NiP4O11 (P-1): theory against experiment

Volume
- calculated, r²SCAN+U: 12.23 Å³/atom
- measured: 12.17 Å³/atom (diffraction)